PW91 run on D022 VAl3 (I4/mmm), +3% biaxial strain in the (001) plane, other dimensions held finished: average vF = 2.038 10⁵ m/s, energy relative to the unstrained structure = 25.44 meV per atom, average of the two in-plane principal stresses (tension taken as positive) = 8.215 GPa
r2SCAN run on TiOs (Pm-3m), on the lattice of HfOs finished: calculated bandgap energy = 0.00 eV; vs experiment: unstrained TiOs (B2, Pm-3m): band gap = 0 eV (a metal, no gap)
vdW-DF run on MoP (P-6m2) finished: basal-plane resistivity scaling figure of merit (ρ0λ) = 13.58 10⁻¹⁶ Ω m², c-axis resistivity–mean free path product = 9.432 10⁻¹⁶ Ω m²
PBEsol run on zinc selenide (ZnSe) (Fm-3m) finished: D(E) averaged from about 0.2 eV below to about 0.2 eV above EF = 0.291 states/eV per atom, average vF = 5.081 10⁵ m/s, G_VRH = 38.27 GPa, isotropic Young's modulus in the Voigt–Reuss–Hill (VRH) scheme = 99.66 GPa, relative energy vs. the wurtzite polymorph = 252.4 meV per atom, Poisson's ratio (Voigt–Reuss–Hill average) = 0.302; vs experiment: ZnSe (F-43m): shear modulus = 29.1 GPa, Young's modulus = 67.2 GPa (polycrystal, 298 K, chemical vapour deposited), Poisson's ratio = 0.28 (polycrystal, CVD)
PET-OMAD-S (machine-learned potential) run on fcc rhodium, at 20 GPa finished: polycrystalline longitudinal sound velocity = 7.220 km/s, polycrystalline shear wave velocity = 4.096 km/s, θD from elastic constants = 581.1 K; vs experiment: Rh (Fm-3m) at ambient pressure: longitudinal speed of sound = 6 km/s, transverse speed of sound = 3.64 km/s (polycrystal); Rh (fcc, Fm-3m) at ambient pressure: Debye temperature = 480 K
PBEsol run on wurtzite ZnS (P63mc) (remark: doubtful) finished: c-axis κ_lat at 300 K = 42.48 W/mK; vs experiment: ZnS (F-43m): thermal conductivity = 27 W/(m K) (300 K)
AM05 run on CaSnN2 (R-3m) (remark: doubtful: the gap is so narrow that the bands may be inverted) finished: direction-averaged hole mass mh (harmonic mean) = 0.790 mₑ
PBE run on boron phosphide (BP) (P-6m2) finished: E_form = 0.87 eV atom⁻¹; vs experiment: BP (cubic, F-43m): formation enthalpy = -27.6 kcal/mol (298 K)
PBE run on sodium hydride (NaH) (Fm-3m), at 3 GPa finished: G_VRH = 24.36 GPa, isotropic Young's modulus in the Voigt–Reuss–Hill (VRH) scheme = 59.03 GPa, C11 = 66.94 GPa, C12 = 17.69 GPa, C44 = 24.19 GPa
PBEsol run on w-BN (P63mc), +1.6% biaxial strain in the (11-20) plane finished: strain perpendicular to the (11-20) plane = -0.309 %
PBEsol run on α-Zr (P63/mmc) finished: B0 = 99 GPa; vs experiment: bulk modulus = 95.3 GPa (polycrystal, ultrasonic interferometry)
MACE-MPA-0 (machine-learned potential) run on ordered Ta0.5Nb0.5C (P4/mmm), 1 + 1 superlattice finished: G_VRH = 199.2 GPa, isotropic Young's modulus in the Voigt–Reuss–Hill (VRH) scheme = 504.9 GPa, Poisson's ratio (Voigt–Reuss–Hill average) = 0.268, polycrystalline longitudinal sound velocity = 7.577 km/s, polycrystalline shear wave velocity = 4.268 km/s, θD from elastic constants = 629.8 K